Simulation summary

Q: What does HSE06+D3(BJ) give for trigonal W3ZrS7Te (P3m1) (under 2 GPa pressure) (remark: doubtful: the average over energy may be far from the value at the Fermi level itself, and can even change the other way)?
A: The near-Fermi-level density of states (DOS, window half-width ≈ 0.4 eV) is 0.107 states/eV per atom.

Task: estimate the SevenNet-0 (machine-learned potential) result for cubic Pd2CoSn (F-43m).
Answer: V/N 15.6 Å³/atom

Q: What does SG4 give for rhombohedral V4Mo3 (R-3m)?
A: The calculated energy band gap is 0.00 eV.

Task: estimate the SCAN+rVV10 result for hexagonal YTaN2 (P6_3/mmc).
Answer: near-Fermi-level density of states (DOS, window half-width ≈ 0.4 eV) 0.033 states/eV per atom

Task: estimate the SCAN+rVV10 result for orthorhombic MnFe3Co2Pt4 (Pmm2).
Answer: calculated energy band gap 0.00 eV

Task: estimate the GGA-PBEsol result for tetragonal Mn5Fe2Ni7 (P4/mmm) ((001) in-plane biaxial strain of +2.4%).
Answer: lattice constant a 2.994 Å, c lattice constant 18.53 Å, density ρ 7.974 g/cc, nearest-neighbor distance averaged over all atoms 2.486 Å, shortest bond length from Fe to its first coordination sphere 2.406 Å and maximum first-shell bond length around iron 2.994 Å

Task: estimate the HSE result for cubic IrAg7 (Fm-3m).
Answer: ΔH_f 0.19 eV atom⁻¹

Q: What does PET-MAD-S 1.6+D3(BJ) (machine-learned potential) give for C18H18Br2N2O2 (P-1) (at 1 GPa) (remark: without LO-TO splitting)?
A: The ω_max(Γ) is 3419 cm⁻¹.

Q: What does GGA-PBEsol give for tetragonal LaPbBi2 (P4/mmm) (remark: without LO-TO splitting)?
A: The ω_max(Γ) is 112 cm⁻¹.

Task: estimate the M06-SX result for rhombohedral CuInSi2O6 (R3) ((0001) in-plane biaxial strain of +1%).
Answer: calculated energy band gap 2.89 eV

Task: estimate the PET-OMat-S (machine-learned potential) result for hexagonal FeSn8 (P-62m).
Answer: elastic tensor component C11 39.92 GPa, elastic tensor component C12 69.96 GPa, elastic tensor component C13 41.59 GPa, elastic tensor component C33 66.58 GPa and elastic tensor component C44 17.14 GPa

Q: What does r²SCAN give for cubic LiBa4Bi3O12 (Im-3m) (lattice fixed to that of LiBa4Ta3O12)?
A: The calculated minimum direct energy gap is 1.409 eV.

Task: estimate the GGA-PBEsol result for monoclinic MnNiV2O7 (C2) (uniaxial [001] strain of -4.5%, laterally clamped) (remark: not the ground state).
Answer: largest on-site spin moment 3.729 Bohr magnetons, E_strained − E_unstrained 15.48 meV/atom and σ_uniaxial (tensile > 0) -9.503 GPa

Task: estimate the DFT-LDA result for cubic NiBr2 (Pa-3) (remark: not the ground state; doubtful).
Answer: V/N 18.1 Å³/atom
Measurements on NiBr2 (R-3m) find a volume of 24.21 Å³/atom (diffraction).

Q: What does PET-MAD-S 1.6+D3(BJ) (machine-learned potential) give for C14H16N2S6 (P-1) (at 4 GPa)?
A: The V/N is 9.2 Å³/atom.

Q: What does AM05 give for Na2ReF6 (P-3m1) (remark: doubtful: it includes the strain energy of another functional's geometry)?
A: The ΔH_f is -2.39 eV atom⁻¹.

Q: What does r²SCAN give for In3Al3As4P2 (Cm) (at 2 GPa)?
A: The conduction-band effective mass is 0.19 m_0.

Q: What does r2SCAN+D3(BJ) give for monoclinic Bi2AsSe2 (C2/m) (under 4 GPa pressure)?
A: The V/N is 25.4 Å³/atom.

Task: estimate the vdW-DF2 result for monoclinic Y6As2SbBi3 (C2/m) (under 3 GPa pressure).
Answer: calculated energy band gap 0.00 eV

Q: What does r²SCAN give for W5Mo4 (I4/mmm) (+3% uniaxial strain along [110])?
A: The calculated energy band gap is 0.00 eV.

Q: What does GGA-PBEsol give for trigonal Co2In3 (P-3m1) (remark: without LO-TO splitting)?
A: The ω_max(Γ) is 229 cm⁻¹.

Task: estimate the GGA-PBEsol result for BaAuSn (P-6m2) (remark: without LO-TO splitting).
Answer: ω_max(Γ) 135 cm⁻¹

Task: estimate the r²SCAN result for cubic Tl2CaPbBr6 (Fm-3m).
Answer: hole effective mass m_h* harmonically averaged over directions 1.042 m_0

Q: What does MACE-MPA-0 (machine-learned potential) give for orthorhombic RuCo2IrRh2Al6 (Pmm2) (Pmm2 configuration, 17% heteroatomic pairs)?
A: The relative energy vs. the Pmm2 ordering with 33% heteroatomic pairs is -1.746 meV/atom.

Q: What does HSE give for monoclinic Ag3BiTe4 (C2/m)?
A: The near-Fermi-level density of states (DOS, window half-width ≈ 0.2 eV) is 0.293 states/eV per atom.

Task: estimate the RPA@r2SCAN result for tetragonal CdCoO2 (P4/mmm).
Answer: ΔH_f -0.99 eV atom⁻¹

Task: estimate the r²SCAN result for infinite-layer CaFeO2 (P4/mmm).
Answer: refractive index at 589 nm 0.883 and refractive index at 193 nm 1.728

Q: What does PBEsol+D3(BJ) give for cubic KCdF3 (Pm-3m)?
A: The conduction-band effective mass is 0.45 m_0.

Task: estimate the HSE result for LiNbO3-type LiTaO3 (under uniaxial strain of +2% in the [1-100] direction).
Answer: V/N 10.6 Å³/atom
In experiments on unstrained LiTaO3 (R3c), the volume is 10.56 Å³/atom (diffraction).

Task: estimate the r2SCAN+SOC result for AlB2-type MnB2 (P6/mmm) (remark: not the ground state).
Answer: near-Fermi-level density of states (DOS, window half-width ≈ 0.2 eV) 0.407 states/eV per atom, largest on-site spin moment 2.925 Bohr magnetons and highest atom-resolved orbital moment m_L in absolute value 0.005 Bohr magnetons
As measured, it has an ordered moment of 2.6 μB (for Mn, 77 K).

Q: What does GGA-PBEsol give for orthorhombic La4SbTe3 (Cmmm) (lattice fixed to that of La4AsTe3)?
A: The near-Fermi-level density of states (DOS, window half-width ≈ 0.2 eV) is 0.533 states/eV per atom.

Task: estimate the DFT-LDA result for orthorhombic MnFeCo6 (Cmmm) (remark: doubtful).
Answer: spin polarization near E_F -9.17 %